First-principles data

compound; space group; system; method; remark; result; measured
BaNi2Sb2Ti; R3m, no. 160; (11-20) facet, d_slab = 8.5 Å; GGA-PBEsol; -; surface energy σ 1.10 J/m^2; -
c-Si; -; -; revPBE; -; "longitudinal sound velocity vl (polycrystalline) 8.663 km s⁻¹; isotropic aggregate VS 5.253 km s⁻¹; θD^el 628.6 K"; longitudinal speed of sound 9.04 km/s, transverse speed of sound 5845 m/s (diamond, 298 K), Debye temperature 625 K (diamond, mean value)
HfSiC2; R3m; -; LDA; -; "calculated largest energy gap near the Fermi level 1.187 eV; calculated E_LUMO − E_HOMO 1.187 eV"; -
Si7Sn5; Cm, no. 8; -; GGA-PBE; -; density of states within about 0.4 eV of the Fermi energy 0.086 states/eV per atom; -
Br9CsRb2Sn3; P-3m1, no. 164; -; GGA-PBE; -; calculated band gap Eg 0.63 eV; -
HfO2; P42/nmc, no. 137; -; r²SCAN+D3(BJ); -; mean atomic volume 11.0 A^3/atom; HfO2 (P21/c): volume 11.53 Å³/atom (diffraction)
HfN3NbZr; C2, no. 5; O_{N} defect (site 1 of 3), substitution level 1/15; GGA-PBEsol; doubtful: it includes the strain energy of another functional's geometry; substitutional energy -1.14 eV; -
La2LuO6Y; Cm, no. 8; -; GGA-PBE; -; mean atomic volume 15.0 A^3/atom; -
GeHfN8Si4; P1, no. 1; -; GFN1-xTB (tight binding); -; bulk modulus B 174 GPa; -
ε-NTa; P-62m, no. 189; (10-10) facet, d_slab = 15.0 Å; GGA-PBEsol; -; density of states within about 0.2 eV of the Fermi energy 0.363 states/eV per atom; -
Hf6ZrC4N3; R3m; -; GGA-PBEsol; -; density of states within about 0.4 eV of the Fermi energy 0.205 states/eV per atom; -
ZrSnS2Se2; Pm; -; PBE+D3(BJ); -; mean atomic volume 24.0 A^3/atom; -
SSeTi; -; Cl_{S} defect in a sheet, substitution level 1/12; GGA-PBEsol; doubtful; workfunction 5.32 eV; -
CInTi2 MAX phase; -; -; LDA; -; density of states within about 0.4 eV of the Fermi energy 0.379 states/eV per atom; -
Si3Sn; P-3m1, no. 164; -; revTPSS; doubtful: it includes the strain energy of another functional's geometry; formation energy from the elements 0.16 eV per atom; -
CoCuNi; C2/m, no. 12; (1 0 0) facet, d_slab = 6.1 Å; GGA-PBEsol; -; "density of states within about 0.2 eV of the Fermi energy 1.486 states/eV per atom; spin polarisation in the vicinity of the Fermi level -77.53 %; maximum local spin moment 1.832 μB"; -